Simulation summary

r2SCAN run on Sm3Mg2In [P4/mmm] finished: density ρ = 5.99 g/cm^3, formation energy ΔE_cp relative to the most competing phases = 27 meV atom⁻¹, DOS at the Fermi level = 1.01 per eV per atom
r2SCAN run on CdI2-type ytterbium diiodide finished: compression modulus = 9 GPa
r²SCAN, with HSE06's ε∞ run on Gd2MoO6 [C2/c] finished: ε(0) = 17.9
DD-r²SCANH with spin-orbit coupling run on ZnSc2S4 [Fd-3m] finished: calculated band-gap energy = 1.82 eV; vs measured: band gap = 2.1 eV (powder, 300 K, optical)
r²SCAN, for the best-conducting or the mean polarisation run on kagome Fe3Sn2 (remark: above a zero of ε1 at 3.04 eV that is too damped to count) finished: E_pl of the lowest plasmon mode (best-conducting or average polarization) = 15.73 eV
HSE06+D3 run on CdIn2GeN4 [Pmn21] finished: enthalpy of formation = -0.05 eV/atom
r2SCAN run on Hf3SnO8 [P1], temperature: 300, grain: 1 finished: largest principal value of the r2SCAN BTE lattice thermal conductivity tensor at room temperature = 7.65 W m-1 K-1, average lattice thermal conductivity κ_L at room temperature without isotope scattering (Boltzmann transport equation, r2SCAN) = 6.91 W m-1 K-1, relative weight of four-phonon processes in the scattering of heat-conducting phonons at room temperature (r2SCAN Boltzmann transport) = 4.5 %, cutoff MFP giving half of the total lattice thermal conductivity at room temperature by the BTE with the r2SCAN meta-GGA = 44.7 nm, κ_ph,a (300 K, r2SCAN BTE) = 7.40 W m-1 K-1, r2SCAN lattice thermal conductivity κ_L in the b direction at room temperature from the phonon Boltzmann equation = 7.36 W m-1 K-1
optB86b-vdW run on BaBiSe2F [P4/nmm] finished: net magnetic moment μ = 0.00 μB per atom